When C14H10IN3O2 (P-1) is calculated with r2SCAN+rVV10, the volume is 10.8 Å³/atom.
When InRu4Ti3 (R-3m) is calculated with r2SCAN, the volume is 14.9 Å³/atom.
When C7H4Ag2O6S (P-1) is measured, the volume is 11.41 Å³/atom (295 K, diffraction). We ran r2SCAN+rVV10 on C7H4Ag2O6S (P-1) and found that its volume is 10.9 Å³/atom.
We ran r2SCAN on Sc2Ni4P3 (P-62m) and found that its volume is 13.0 Å³/atom.
When In5Au3Y2 (Cmc21) is calculated with r2SCAN, the volume is 22.6 Å³/atom.
We ran r2SCAN on Ga4Ru5Mn (P4/mmm) and found that its volume is 13.4 Å³/atom.
When Ag2SeO4 (Fddd) is measured, the volume is 14.60 Å³/atom (diffraction). When Ag2SeO4 (Fddd) is calculated with r2SCAN, the volume is 14.7 Å³/atom.
When Ca3Ni2Ge3 (Cmcm) is calculated with r2SCAN, the volume is 19.8 Å³/atom.
We ran r2SCAN on Fe9Ti2Sc (R-3m) and found that its volume is 13.5 Å³/atom.
We ran r2SCAN+rVV10 on C12H19BiCl2N2 (P-1) and found that its volume is 10.4 Å³/atom.
When EuCm3V4O16 (C222) is calculated with r2SCAN, the volume is 14.2 Å³/atom.
We ran r2SCAN+U on Pu3AlTl2O12 (C2/m) and found that its volume is 15.3 Å³/atom.
When N2H8MgF4 (P21/c) is calculated with r2SCAN+rVV10, the volume is 7.3 Å³/atom.
When GaNiV (P-62m) is calculated with r2SCAN, the volume is 12.8 Å³/atom.
When V5Si2As (I4/mcm) is calculated with r2SCAN, the volume is 13.2 Å³/atom.
When Sr8MgMn6O20 (P1) is calculated with r2SCAN+U, the volume is 12.9 Å³/atom.